the (113) Ge5Y2 surface [No. 59] was studied in r2SCAN meta-GGA, where its surface energy equals 0.93 J/m2. Within HSE06 hybrid DFT, Nd2O4Pd [No. 64] (remark: 4f levels left out) is found to have a calculated least direct gap of 1.62 eV and a calculated band gap with spin-orbit coupling of 1.52 eV. Within DFT (PBEsol), BaBiLi7 [No. 156] is found to have a shear modulus of 8 GPa and a Young's modulus of 21 GPa. MgPt12Tm3 [No. 123] was studied in r2SCAN meta-GGA, where its density equals 18.28 g/cm³, its energy above competing phases equals 6 meV/atom and its states at Fermi level equals 0.75 per eV per atom. Ba5Sr2Cu2Bi [Cmc21] was studied in r²SCAN+rVV10 (remark: the magnetic order is undecided), where its largest atomic moment equals 0.07 μB, its magnetisation equals 0.03 T and its size of the spin polarisation at Fermi level equals 27 %. Ga5O12Y3 garnet was studied in HSE06 hybrid DFT, where its calculated least direct gap equals 5.35 eV. Experimentally, it has an optical gap of 5.93 eV (8 K, host exciton peak). N6Th3Y2 [No. 12] was studied in r2SCAN meta-GGA, where its net moment equals 0.00 μB/atom. Within r²SCAN+rVV10, against HSE06's band edges, a H interstitial in O6P2Ru [No. 15] is found to have a defect's acceptor level, above the valence-band top of 1.17 eV, a defect's deepest level, from the nearer band edge of 1.17 eV and a formation energy of interstitial H⁺ at the valence-band top of 1.12 eV. GeO3Sr [No. 88] was studied in r2SCAN meta-GGA, where its net moment equals 0.00 μB/atom. Within DFT (PBEsol), Ge3Sc3Ti2 [No. 193] is found to have a bulk modulus of 111 GPa. hcp Tl was studied in r2SCAN meta-GGA, where its energy of formation equals 0.00 eV/atom. Within r²SCAN+rVV10, LiN2NaSn2 [No. 8] is found to have a volume of 16.4 Å³/atom. Within r²SCAN+rVV10, Ag2AlLaS4 [No. 23] is found to have a net moment of 0.00 μB/atom. Within r2SCAN meta-GGA, HfTi12 [No. 176] is found to have a volume of 17.7 Å³/atom. Within r2SCAN meta-GGA, As8GaO32Sc7 [No. 121] is found to have an energy of formation of -2.34 eV/atom. the (0001) Sb4Te surface [No. 156] was studied in r²SCAN+rVV10, where its surface energy equals 0.21 J/m2. Within r²SCAN+U+rVV10, N2NiO6 [No. 14] is found to have a volume of 10.2 Å³/atom. When N2NiO6 (Pa-3) is measured, the volume is 10.85 Å³/atom (diffraction). Within r2SCAN meta-GGA, Al4Mo5ReN12 [P-62m] is found to have a volume of 9.7 Å³/atom. CuNdO3 [No. 62] was studied in r²SCAN+U, where its shear modulus equals 56 GPa and its Young's modulus equals 146 GPa. The (110) surface of CsGaSe2-mC64 [C2/c] was studied in r2SCAN meta-GGA, where its surface energy equals 0.29 J/m2. O6Ra2TeZn [No. 225] was studied in r2SCAN meta-GGA, where its shear modulus equals 38 GPa and its Young's modulus equals 104 GPa. Within r2SCAN meta-GGA, Y4Bi3As [P4/nmm] is found to have a density of 7.35 g/cm³, a cohesive energy of 4.54 eV/atom and a states at Fermi level of 0.122 per eV per atom. Within r²SCAN+rVV10, the (12-32) F6Na3Sc surface [No. 148] is found to have a surface energy of 0.64 J/m2. Within HSE06 hybrid DFT, Ag4Mg5Na6O20Si5 [No. 7] is found to have a calculated band gap of 3.63 eV.